DFT results

## UCu2Si2 (P4/nmm, #129), (100) in-plane biaxial strain of +3%, no out-of-plane cell relaxation
r2SCAN results
calculated electronic band gap: 0.00 eV
measured: unstrained UCu2Si2 (I4/mmm): band gap 0 eV (a metal, no gap)

## Cr7Pb (I4/mmm, #139)
PBEsol results
remark: doubtful
crystal density: 9.210 g/cc
average nearest-neighbor distance ⟨d_NN⟩: 2.503 Å
a: 4.108 Å
c-axis length: 12.20 Å
average distance from the Pb site to its 14 nearest neighbors: 2.791 Å

## orthorhombic LaTiO3 (Pnma), +4.5% shear strain between [010] and [001]
r2SCAN results
electronic density of states near the Fermi level (within about 0.4 eV): 0.473 states/eV per atom
elastic strain energy: 5.768 meV per atom
shearing stress: 3.393 GPa

## Mo3Ru2Ni (P-6m2, #187)
PET-OMat-S (machine-learned potential) results
VRH shear modulus G: 74.63 GPa
Hill Young's modulus E_H: 202.3 GPa
c11: 314.2 GPa
c12: 212.5 GPa
c13: 168.1 GPa
c33: 377.5 GPa

## TaNbAs2 (Imm2), -1.2% biaxial strain in the (001) plane
vdW-DF2 results
volume per atom: 18.9 Å^3/atom

## Nb4Mo2Co7 (R3m), +1.2% biaxial strain in the (0001) plane
PBEsol results
electronic density of states near the Fermi level (within about 0.4 eV): 1.242 states/eV per atom
spin polarisation in the vicinity of the Fermi level: -5.56 %
largest atomic spin magnetic moment: 1.001 μB
elastic strain energy: 4.911 meV per atom
direction-averaged in-plane stress σ_ip (positive for tension): 5.337 GPa

## Sn4H6Cl10Ge4 (P-1, #2)
r2SCAN+D3(BJ) results
calculated smallest direct gap: 2.900 eV

## SrBiFeNbO6 (R3, #146), biaxial ε_∥ = -0.75%, (0001) plane
mBEEF results
total magnetic moment per atom: 0.40 μB/atom

## TiCo2RuSi5 (P3m1, #156)
r2SCAN results
volume per atom: 13.9 Å^3/atom

## Sn2N2Se (P63/mmc)
AM05 results
electronic density of states near the Fermi level (within about 0.2 eV): 0.194 states/eV per atom

## silver thiophosphate (Ag3PS4) (Pmn2_1, #31), -3.6% uniaxial strain parallel to [010]
GLLB-SC results
electron band mass: 0.23 mₑ

## selenium dioxide (SeO2) (C2/c, #15)
HSE06+D3(BJ) results
calculated electronic band gap: 3.98 eV

## Ta2NbWCo8 (P-4m2, #115)
SevenNet-0 (machine-learned potential) results
VRH shear modulus G: 55.58 GPa
Hill Young's modulus E_H: 153.8 GPa
c11: 300.0 GPa
c12: 170.1 GPa
c13: 192.4 GPa
c33: 276.0 GPa

## B3 beryllium selenide, (111) in-plane biaxial strain of -3%, no out-of-plane cell relaxation
PET-OMat-S+D3(BJ) (machine-learned potential) results
elastic strain energy: 20.93 meV per atom
direction-averaged in-plane stress σ_ip (positive for tension): -7.146 GPa

## Rb2AgCl (Cmcm, #63), at the lattice parameters of Cs2AgCl
SevenNet-0 (machine-learned potential) results
bulk modulus: 9 GPa

## PuRh3 (Pm-3m, #221), biaxial ε_∥ = +1.2%, (111) plane
PET-OMat-S (machine-learned potential) results
softest optical mode frequency at q = 0 (negative if unstable): 104.1 1/cm